Calculated properties

Crystal & Symmetry & Theory & Cell parameter a [Å] & Unit cell dimension c [Å] & experiment \\
\hline
HgPt & P4/mmm, #123 & vdW-DF2 & 3.159 & 4.119 & a = 2.971, c = 3.825 Å (diffraction) \\